DFT results

When AgCNS (C2/c) is measured, the band gap is 3.4 eV (powder, nanostructure, diffuse reflectance).
Task: estimate the M06-SX result for AgCNS (Pnnm).
Answer: computed energy gap 3.64 eV

Q: What does rSCAN give for TlRuBa2O6 (Fm-3m) (with the lattice vectors of Ba2RuAlO6)?
A: The net magnetization is 0.30 μB per atom.

Q: What does HSE06+D3 give for BClBrI (P21/m) (under an applied pressure of 3 GPa)?
A: The lattice parameter along the a axis is 6.185 Å, the b is 6.411 Å, the lattice constant c is 6.170 Å, the ρ_calc is 3.906 g/cm^3, the mean nearest-neighbour distance is 1.857 Å and the shortest B nearest-neighbour distance is 1.722 Å.

Q: What does DFT-PBEsol give for Zn2HgBeMg2Te4S2 (P1)?
A: The conduction-band effective mass is 0.14 m₀.

Task: estimate the SevenNet-l3i5 (machine-learned potential) result for TiBa2S2Te2 (I4/mmm).
Answer: stiffness matrix element C44 5.09 GPa, VRH Poisson's ratio 0.313, speed of sound (longitudinal, polycrystalline) 3.101 km s⁻¹, transverse acoustic velocity v_T in polycrystalline form 1.617 km s⁻¹ and elastic Debye temperature θ_D 173.2 K

Task: estimate the DFT (LDA) result for AlIn3P3As (Amm2).
Answer: computed direct band gap 0.985 eV

Task: estimate the HSEsol result for SrCaZnGa (F-43m) (on the lattice of SrCaMgGa) (remark: doubtful).
Answer: average electron speed at the Fermi level 7.347 10⁵ m/s

Q: What does DFT-r2SCAN give for SnHfO3 (R3m) (remark: without LO-TO splitting)?
A: The highest-frequency Γ mode without LO–TO splitting is 602 cm-1.

Task: estimate the rev-vdW-DF2 result for AsH (Cm) (remark: doubtful).
Answer: cell volume per atom 16.4 Å³ per atom

Q: What does DFT-HSE06 give for In2ScYN4 (R-3m) (under an applied pressure of 15 GPa)?
A: The computed direct band gap is 3.539 eV.

Task: estimate the DFT-r2SCAN result for GaInNSb (R3m).
Answer: E_f 0.08 eV per atom

Task: estimate the SCAN+rVV10 result for CuAuCdSiTe4 (I-4).
Answer: E_f -0.15 eV per atom

Q: What does DFT-r2SCAN give for Y4N2Br3Cl3 (Cm)?
A: The cell volume per atom is 25.1 Å³ per atom.

Q: What does DFT-HSE06 give for ZnCd4STe4 (R3m) ((11-20) in-plane biaxial strain of -1%)?
A: The cell volume per atom is 31.6 Å³ per atom.

Q: What does HSE12+SOC give for Al4Mo3Nb (Pm)?
A: The computed energy gap is 0.00 eV.

Q: What does r²SCAN+SOC give for RuTi5 (P4/mmm)?
A: The cell volume per atom is 16.3 Å³ per atom.